Calculated properties

Crystal & Symmetry & System & Method & Remark & ΔHf [eV/atom] & expt. \\
\hline
ordered Hf₀.₂₅Zr₀.₇₅Si₂ & P1̄ & - & PBEsol & - & -0.74 & - \\
C₂H₆Mg & P2₁/c & - & LDA & doubtful: it includes the strain energy of another functional's geometry & -0.19 & - \\
AuHf₄Pd₃ & Pm & - & PBEsol & - & -0.62 & - \\
Au₄In & Imma & - & MACE-MPA-0 (machine-learned potential) & - & -0.07 & - \\
Cu₅Ta & P4/mmm & - & MACE-MPA-0 (machine-learned potential) & - & 0.05 & - \\
HfLiNi₄ & F4̄3m & - & SevenNet-l3i5 (machine-learned potential) & - & -0.39 & - \\
AuPd₅Sn₃ & P6₃/mcm & - & r2SCAN+SOC & - & -0.44 & - \\
MnAl2Ge & Cmcm & spins ferromagnetic & LDA & doubtful & -0.19 & - \\
Cu₂FeZn & P4/mmm & - & r2SCAN & doubtful: it includes the strain energy of another functional's geometry & 0.17 & - \\
zinc blende CSi & - & - & LDA & - & -0.27 & formation enthalpy -62.7 kJ/mol (3C, 298 K) \\
FePd₃ & I4/mmm & - & RPA@PBEsol & doubtful: it includes the strain energy of another functional's geometry & -0.18 & FePd3 (Pm-3m): formation enthalpy -0.1658 eV/atom (high-temperature direct synthesis calorimetry) \\
Mn2Cr3AlS8 & R-3m & - & rMS-RPBEl & doubtful: it includes the strain energy of another functional's geometry & -0.86 & - \\
CoMnSn & I4mm & - & PBEsol & - & 0.13 & - \\
Cs₂IrO₆Rb & Fm3̄m & - & LDA & - & -1.44 & - \\
FeNiPt₂ & P2/m & - & PBEsol & - & -0.11 & - \\
Bi₈Te₃ & R3̄m & - & rev-vdW-DF2 & - & -0.11 & - \\
IrLa₂ & R3̄m & - & PBEsol & - & -0.52 & - \\
CuPdTlZr & F4̄3m & - & PBEsol & - & -0.32 & - \\
SbInO3 & Pnma & - & MS-PBEl & doubtful: it includes the strain energy of another functional's geometry & -1.26 & - \\
Sr2MgSe3 & P-3m1 & - & PET-OMAD-S (machine-learned potential) & - & -1.77 & - \\
AgNi₇ & R3̄m & - & PBEsol & - & 0.12 & - \\
AlCu₉IrNi & P3m1 & - & rev-vdW-DF2 & doubtful: it includes the strain energy of another functional's geometry & 0.02 & - \\
Cl₂La₂Sn & R3̄m & - & PET-OMat-S+D3(BJ) (machine-learned potential) & - & -1.78 & - \\
Co₅MoTaW & Cm & - & PET-OMat-S (machine-learned potential) & - & -0.03 & - \\
Ba5Ga6 & P-6m2 & - & SCAN+rVV10 & - & -0.48 & - \\
Ag2HgSiO4 & I-4 & - & MACE-MPA-0 (machine-learned potential) & - & -1.20 & - \\
S₃Se₅Sn₃Zr & P3m1 & - & r2SCAN+rVV10 & - & -0.78 & - \\
BaPb₄Se₅ & Immm & - & SOGGA & doubtful: it includes the strain energy of another functional's geometry & -0.79 & - \\
MoN₃Nb₂ & I4/mmm & - & LAK & doubtful: it includes the strain energy of another functional's geometry & -0.70 & - \\
C₂W₂Zr & Immm & - & PET-MAD-S 1.6 (machine-learned potential) & - & -0.34 & - \\
Co₄CuIn₃ & P3m1 & - & r2SCAN & - & 0.36 & - \\
ordered Cd₂Sn₀.₅Si₀.₅O₄ & P3m1 & - & r2SCAN & - & -1.68 & - \\